Calculated properties

cristobalite-type BAsO4 (under an applied pressure of 5 GPa) was studied in HSE06+D3(BJ), where its calculated band gap equals 6.51 eV.
Within GW (G₀W₀@PBE), 2H-SiC ((10-10) biaxial strain, ε = +0.5%) is found to have a calculated band gap of 3.09 eV. As measured, unstrained SiC (2H, P63mc) has a band gap of 3.2 eV.
Within DFT-PBEsol, tetragonal ordered Ga0.75Al0.25P (#115) (using the Ga3AlAs4 cell parameters) is found to have a calculated band gap of 1.12 eV.
rock salt SrSe was studied in DFT (LDA), where its calculated band gap equals 1.88 eV. As measured, it has a band gap of 3.81 eV (single crystal, optical spectra).
Within PBE0, CuAu-ordered GaP0.5As0.5 is found to have a calculated band gap of 2.56 eV. Experiment gives GaP0.5As0.5 (alloy, F-43m) a band gap of 2.0 eV (300 K).
zinc blende BP (#216) ((001) biaxial strain, ε = +3%) was studied in PBE0, where its calculated band gap equals 2.13 eV. Experiment gives unstrained BP (zinc blende, F-43m) a band gap of 1.97 eV (single crystal, 298 K, indirect, electroluminescence).
Within PBE0@PBE, antifluorite Na2Se ((111) biaxial strain, ε = +0.5%) is found to have a calculated band gap of 3.61 eV.
Within DFT-HSE06, zinc-blende ZnS (F-43m) is found to have a calculated band gap of 3.48 eV. In the lab, it shows a band gap of 3.66 eV (zincblende, 300 K).
Within r2SCAN+D3(BJ), tetragonal InB3P4 (#115) (remark: doubtful: so small a gap may close between the k-points) is found to have a calculated band gap of 0.08 eV.
Within DFT-r2SCAN, NbRu2Al (P4/mmm) is found to have a calculated band gap of 0.00 eV.
BN (P-6m2) (+1.5% biaxial strain in the (0001) plane) was studied in GW (G₀W₀@PBE), where its calculated band gap equals 5.83 eV. Experimentally, unstrained BN (P-6m2) has an optical gap of 6.04 eV (deep-UV cryogenic micro-photoluminescence of the exciton).
Within PBE+D2, graphite (C) (#194) ((0001) biaxial strain, ε = +2.4%) is found to have a calculated band gap of 0.00 eV. As measured, unstrained C (graphite, P63/mmc) has a band gap of 0.0 eV (0 K).
2H-SnS2 (#164) (under uniaxial strain of -2.25% in the [1-100] direction) was studied in HSE06@PBE (remark: doubtful: the step to a band edge, which was taken from another method's bands, may not hold here), where its calculated band gap equals 1.93 eV. When unstrained SnS2 (P-3m1) is measured, the band gap is 2.28 eV (single crystal, XPS and inverse photoemission).
fluorite-type BaF2 (under uniaxial strain of +2.4% in the [001] direction) was studied in B3LYP, where its calculated band gap equals 9.02 eV. When unstrained BaF2 (Fm-3m) is measured, the band gap is 10.5 eV.
Within DFT (LDA), α-NaAlO2 (#166) is found to have a calculated band gap of 5.29 eV.
Within DFT-HSE06, cubic CaF2 ((001) biaxial strain, ε = -1%) is found to have a calculated band gap of 9.53 eV. In the lab, unstrained CaF2 (fluorite, Fm-3m) shows a band gap of 12.2 eV (low temperature).
Within DFT-PBEsol, NaYS2 (R-3m) (on the lattice of NaInS2) is found to have a calculated band gap of 1.80 eV. In experiments on NaYS2 (R-3m), the band gap is 4.01 eV (doped, band edge in photoluminescence excitation).
Within DFT-HSE06, rhombohedral GaBAs2 (#160) (under uniaxial strain of -1.5% in the [0001] direction) is found to have a calculated band gap of 0.98 eV.
Within DFT-PBEsol, fluorite-type SrCl2 (#225) is found to have a calculated band gap of 5.23 eV. Experiment gives SrCl2 (Fm-3m) a band gap of 7.5 eV (Cl K and L2).
tetragonal LiZnPS4 (#82) was studied in HSE06@PBE, where its calculated band gap equals 3.81 eV. Measurements on LiZnPS4 (I-4) find a band gap of 3.38 eV (powder, optical gap).
Within DFT-PBEsol, tetragonal TaPt2Al (#123) is found to have a calculated band gap of 0.00 eV.
cubic LuPd2Sn (#225) was studied in AM05, where its calculated band gap equals 0.00 eV. In the lab, LuPd2Sn (Fm-3m) shows a band gap of 0 eV (a metal, no gap).
trigonal InAl2N3 (#156) was studied in DFT-HSE06, where its calculated band gap equals 2.32 eV.
Within HSE06@PBE, cubic Na4H3I (#221) is found to have a calculated band gap of 3.87 eV.